How well do first-principles methods describe Y7C2NI12 (P-1)?

Volume
- expt.: 34.07 Å³/atom (diffraction)
- calculated, r²SCAN+rVV10: 34.31 Å³/atom